Computed values

With GGA-PBEsol, we obtain for potassium tantalum oxide (KTaO3) (No. 221) (under biaxial strain of +2% in the (001) plane, other dimensions fixed) a theoretical smallest direct gap of 2.585 eV. As measured, unstrained KTaO3 (Pm-3m) has a smallest direct gap of 4.15 eV (295 K, spectroscopic ellipsometry).
With B3LYP, we obtain for laurite (RuS2) (under 6 GPa pressure) a theoretical smallest direct gap of 2.639 eV. When RuS2 (Pa-3) at ambient pressure is measured, the smallest direct gap is 1.85 eV.
With revPBE, we obtain for CuGaSeTe (I212121) (remark: doubtful: the gap is so narrow that the bands may be crossed or inverted) a theoretical smallest direct gap of 0.022 eV. In the lab, CuGaSeTe (I-42d) shows a band gap of 1.5 eV (film, optical transmittance and reflectance).
With HSE06@PBE, we obtain for a 2D slab of InGe2SbS5 (biaxially strained in plane by +1.2%) a theoretical smallest direct gap of 1.192 eV.